crystal & space group & system & method & remark & result & lab value \\
\hline
calcium fluoride & P4/mmm & - & HSEsol & - & calculated minimum direct energy gap 7.999 eV & CaF2 (Fm-3m): smallest direct gap 12.1 eV (far-UV reflectance) \\
ZrPt3Se5Te3 & P3m1 & - & DFT-PBEsol & - & calculated electronic band gap 0.0 eV & - \\
tantalum nitride & P6₃/mmc & - & DFT-r2SCAN & - & cell volume per atom 11 A^3/atom & volume 9.89 Å³/atom (diffraction) \\
MgZn₂Se₃ & Imm2 & - & MACE-MPA-0 (machine-learned potential) & - & lowest q = 0 optical phonon frequency ν_opt (minus sign if imaginary) 61.81 1/cm & - \\
vanadium ditelluride & - & freestanding sheet, in the CrTe₂ lattice & DFT-PBEsol & - & net magnetization 0.0 Bohr magnetons per atom & - \\
Y4Sb2Te3 & P-43m & - & DFT-HSE06 & - & calculated minimum direct energy gap 0.468 eV & - \\
LiAuPbAl & F4̄3m & - & PBE+D3(BJ) & - & calculated electronic band gap 0.0 eV & - \\
LaYSc₂O₆ & I4̄2m & - & DFT-PBEsol & - & cell volume per atom 13 A^3/atom & - \\
Ga₇BP₈ & Pm & - & PET-OMAD-S (machine-learned potential) & - & lowest q = 0 optical phonon frequency ν_opt (minus sign if imaginary) 78.19 1/cm & - \\
Ga₃AlP₄ & Cm & (010)-plane biaxial strain: +2% & DFT-r2SCAN & - & distance from Ga to its farthest first-shell neighbor 2.401 angstrom; relative change in the (010) interplanar spacing -0.959 % & - \\
Ti2HfCN2 & I4/mmm & - & MACE-MPA-0 (machine-learned potential) & - & formation energy from the elements -1.5 eV atom⁻¹ & - \\
Fe & Im-3m & +0.8% biaxial strain in the (001) plane & MACE-MPA-0 (machine-learned potential) & - & cell volume per atom 12 A^3/atom & unstrained Fe (Im-3m): volume 11.84 Å³/atom (diffraction) \\
In₂CS & P3m1 & (0001) biaxial strain, ε_∥ = +2%, ε_⊥ = 0 & MACE-MPA-0 (machine-learned potential) & without LO-TO splitting & highest Γ-point phonon frequency 430 1/cm & - \\
LiSr2LaTi4O12 & I4/mmm & - & AM05 & doubtful: it includes the strain energy of another functional's geometry & formation energy from the elements -3.2 eV atom⁻¹ & - \\
Ga₂NI & P6̄m2 & in the Ga₂NBr lattice & HSE03 & - & calculated electronic band gap 0.0 eV & - \\
In₂GaAlP₄ & P4̄m2 & (001)-plane biaxial strain: -1% & GW (G₀W₀@PBE) & - & calculated electronic band gap 2.0 eV & unstrained Al0.25Ga0.25In0.5P (alloy, F-43m): band gap 2.25 eV (disordered alloy, at direct-indirect crossover composition) \\
PbGeSSe & Pm & (001)-plane biaxial strain: +2.4% & rev-vdW-DF2 & - & cell volume per atom 26 A^3/atom & - \\
Ge₂HfTiO₆ & I4mm & under an applied pressure of 6 GPa & PET-MAD-S 1.6 (machine-learned potential) & - & cell volume per atom 12 A^3/atom & - \\
MnVSi₂ & P2₁ & uniaxially strained by -2.4% along [010] & DFT-PBEsol & - & cell length a 4.605 angstrom; unit cell dimension b 4.478 angstrom; cell length c 4.610 angstrom; density 5.663 g cm⁻³; mean distance to the closest neighbouring atom 2.305 angstrom; shortest Si–neighbor distance in the first coordination shell 2.235 angstrom & - \\
copper thiochromite & C2/m & - & DFT-PBE & not the ground state & minimum Cu–neighbor distance d_min 2.385 angstrom & - \\
Ba₂NF & P3̄m1 & (0001)-plane biaxial strain: +3% & DFT-PBEsol & - & directional harmonic mean hole mass ⟨1/m_h*⟩⁻¹ 2.243 mₑ; direction-averaged in-plane stress σ_ip (positive for tension) 3.499 GPa & - \\
TlGaBi₂ & P4/mmm & (001) biaxial strain, ε_∥ = +2%, ε_⊥ = 0 & DFT-PBEsol & - & mean distance to the closest neighbouring atom 3.398 angstrom; shortest Tl–neighbor distance in the first coordination shell 3.398 angstrom; distance from Tl to its farthest first-shell neighbor 3.461 angstrom & - \\
PbCdSe2 & R3m & - & DFT (LDA) & - & calculated minimum direct energy gap 0.986 eV & - \\
AgF₂H & R3̄m & - & DFT-HSE06 & - & calculated electronic band gap 3.7 eV & - \\
In2GaAlSbAs3 & Cm & - & DFT-PBEsol & - & formation energy from the elements -0.2 eV atom⁻¹ & - \\
NbVMoO₈ & Cm & - & DFT-PBEsol & - & formation energy from the elements -2.3 eV atom⁻¹ & - \\
silicon diselenide & Pa3̄ & - & rev-vdW-DF2 & - & formation energy from the elements 0.0 eV atom⁻¹ & SiSe2 (Ibam): formation enthalpy -180 kJ/mol (298 K, thermochemical tables) \\
LiRuSc₂ & Fm3̄m & - & DFT-PBEsol & - & formation energy from the elements -0.3 eV atom⁻¹ & - \\
Mg₂Cd₄SeTe₅ & Pmm2 & - & DFT-PBEsol & - & lowest q = 0 optical phonon frequency ν_opt (minus sign if imaginary) 29.03 1/cm & - \\
Fe₂SeS & P6̄m2 & in the Ti₂SeS lattice & HSE03 & - & net magnetization 1.9 Bohr magnetons per atom & - \\
MoSnS₂Se₂ & P3m1 & - & rev-vdW-DF2 & - & density 5.575 g cm⁻³; mean distance to the closest neighbouring atom 2.560 angstrom; cell length a 3.553 angstrom; cell length c 23.80 angstrom; average nearest-neighbor distance at the 6-coordinate Mo site 2.533 angstrom & - \\
19H-SiC & P3m1 & +1% biaxial strain in the (10-10) plane, other dimensions held & DFT-r2SCAN & - & effective mass of electrons 0.40 mₑ & unstrained SiC (phase not stated): electron mass 0.6 m_e \\